Within r2SCAN meta-GGA, the (11-20) surface of Pb3C2Ge (P3m1) (6.0 Å film) is found to have a mean density of states in a window of roughly ±0.2 eV centred on EF of 0.187 states/eV per atom. Within DFT (PBE), a (11-20) film of calcium disilicide (film thickness ~8 Å) is found to have a mean density of states in a window of roughly ±0.2 eV centred on EF of 0.374 states/eV per atom. The (110) surface plane of dinickel silicide (Fm-3m) (d_slab = 16.9 Å) was studied in DFT (PBEsol), where its mean density of states in a window of roughly ±0.2 eV centred on EF equals 0.577 states/eV per atom. Within DFT-LDA, a (100) film of TaW (about 11 Å thick) is found to have a mean density of states in a window of roughly ±0.2 eV centred on EF of 1.074 states/eV per atom. The (100) surface plane of ordered Hf0.5Zr0.5Si (P2_1/c) (d_slab = 12.2 Å) was studied in DFT (PBEsol), where its mean density of states in a window of roughly ±0.2 eV centred on EF equals 0.471 states/eV per atom. The (100) surface plane of ordered TiSi0.5Ge1.5 (C2) (d_slab = 8.6 Å) was studied in r2SCAN meta-GGA, where its mean density of states in a window of roughly ±0.2 eV centred on EF equals 0.450 states/eV per atom. The (110) surface plane of rock-salt scandium nitride (Fm-3m) (d_slab = 4.7 Å) was studied in DFT-LDA, where its mean density of states in a window of roughly ±0.2 eV centred on EF equals 0.299 states/eV per atom. Within DFT-LDA, the (11-20) surface plane of BeGePAs (R3m) (d_slab = 5.6 Å) is found to have a mean density of states in a window of roughly ±0.2 eV centred on EF of 0.273 states/eV per atom. The (11-20) surface plane of Si3CGe2 (P3m1) (d_slab = 7.3 Å) was studied in DFT (PBE), where its mean density of states in a window of roughly ±0.2 eV centred on EF equals 0.224 states/eV per atom. A sheet of SnCuO2 (P4mm) (layer count 3) was studied in DFT-LDA (remark: doubtful: the k-mesh, or the interpolation on it, may be too coarse), where its mean density of states in a window of roughly ±0.2 eV centred on EF equals 0.397 states/eV per atom. The (110) surface of TaNbC2 (P4/mmm) (6.7 Å film) was studied in rev-vdW-DF2 (remark: doubtful), where its mean density of states in a window of roughly ±0.2 eV centred on EF equals 0.410 states/eV per atom. Within DFT (PBEsol), the (10-10) surface of WMoC2 (P-3m1) (10.1 Å film) is found to have a mean density of states in a window of roughly ±0.2 eV centred on EF of 0.364 states/eV per atom. Within optB88-vdW, the (010) surface plane of NbVC (P2_1/m) (d_slab = 7.5 Å) is found to have a mean density of states in a window of roughly ±0.2 eV centred on EF of 0.798 states/eV per atom. PtPdSi (C2/m) was studied in DFT (PBE), where its mean density of states in a window of roughly ±0.2 eV centred on EF equals 0.311 states/eV per atom. Within r2SCAN+rVV10, a (10-10) film of hafnium (about 11 Å thick, with scandium in place of the outermost hafnium) is found to have a mean density of states in a window of roughly ±0.2 eV centred on EF of 0.944 states/eV per atom. Within PBE+D3(BJ), V2PAsS6 (Cm) is found to have a mean density of states in a window of roughly ±0.2 eV centred on EF of 0.512 states/eV per atom, a near-EF spin polarization of 99.85 % and a largest single-site spin moment (m_max) of 1.807 Bohr magnetons. Within PBE+SOC, FeB-type HfSi (Pnma) is found to have a mean density of states in a window of roughly ±0.2 eV centred on EF of 0.216 states/eV per atom. Within DFT-LDA, the (11-20) surface plane of ordered In0.5Al0.5As0.5Sb0.5 (R3m) (d_slab = 7.9 Å) is found to have a mean density of states in a window of roughly ±0.2 eV centred on EF of 0.259 states/eV per atom. The (001) surface of CuSe2 (Pa-3) (12.1 Å film) was studied in DFT (PBE), where its mean density of states in a window of roughly ±0.2 eV centred on EF equals 0.572 states/eV per atom. Within DFT (PBEsol), the (11-20) surface plane of PtCuAl4 (R-3m) (d_slab = 6.2 Å) is found to have a mean density of states in a window of roughly ±0.2 eV centred on EF of 0.422 states/eV per atom. Within DFT (PBEsol), a (100) film of CaPd2As2 (thickness t ≈ 9 Å (ordered-cell indices)) (remark: doubtful) is found to have a mean density of states in a window of roughly ±0.2 eV centred on EF of 0.443 states/eV per atom. The (100) surface of alpha-ZrSi (Pnma) (13.9 Å film) was studied in DFT-LDA, where its mean density of states in a window of roughly ±0.2 eV centred on EF equals 0.523 states/eV per atom. Within DFT-LDA, D03 triiron silicide is found to have a mean density of states in a window of roughly ±0.2 eV centred on EF of 1.032 states/eV per atom, an average electron speed at the Fermi level of 1.709 10⁵ m/s, a near-EF spin polarization of 28.79 % and a largest single-site spin moment (m_max) of 2.360 Bohr magnetons. Measurements on it find an ordered moment of 2.2 μB (for Fe). The (010) surface of TaMo4 (Fmmm) (4.5 Å film) was studied in DFT (PBE), where its mean density of states in a window of roughly ±0.2 eV centred on EF equals 1.094 states/eV per atom. The (001) surface plane of manganese monogermanide (P2_13) (d_slab = 9.5 Å) was studied in DFT (PBE), where its mean density of states in a window of roughly ±0.2 eV centred on EF equals 0.693 states/eV per atom, its near-EF spin polarization equals -7.98 % and its largest single-site spin moment (m_max) equals 2.961 Bohr magnetons. The (100) surface plane of famatinite-type Cu3SbSe4 (d_slab = 14.1 Å) was studied in r2SCAN meta-GGA (remark: doubtful: the cell's symmetry or starting geometry may have kept it from a lower structure), where its mean density of states in a window of roughly ±0.2 eV centred on EF equals 0.523 states/eV per atom. The (001) surface plane of rock-salt indium nitride (d_slab = 11.8 Å) was studied in RPBE (remark: doubtful), where its mean density of states in a window of roughly ±0.2 eV centred on EF equals 0.112 states/eV per atom. The (11-20) surface of PdAu (R-3m) (9.8 Å film) was studied in DFT-LDA (remark: doubtful), where its mean density of states in a window of roughly ±0.2 eV centred on EF equals 0.812 states/eV per atom. Within DFT (PBE), a (100) film of LaMnAs (thickness t ≈ 8 Å (ordered-cell indices)) is found to have a mean density of states in a window of roughly ±0.2 eV centred on EF of 0.848 states/eV per atom, a near-EF spin polarization of -23.64 % and a largest single-site spin moment (m_max) of 2.109 Bohr magnetons. Within WC, the (010) surface plane of diplatinum silicide (Pnma) (d_slab = 5.5 Å) (remark: doubtful) is found to have a mean density of states in a window of roughly ±0.2 eV centred on EF of 0.344 states/eV per atom. A (100) film of ThNi (about 14 Å thick, with zirconium in place of the outermost thorium) was studied in DFT (PBEsol), where its mean density of states in a window of roughly ±0.2 eV centred on EF equals 1.047 states/eV per atom. The (100) surface plane of CoAl6 (C2/m) (d_slab = 4.3 Å) was studied in DFT (PBEsol), where its mean density of states in a window of roughly ±0.2 eV centred on EF equals 0.674 states/eV per atom.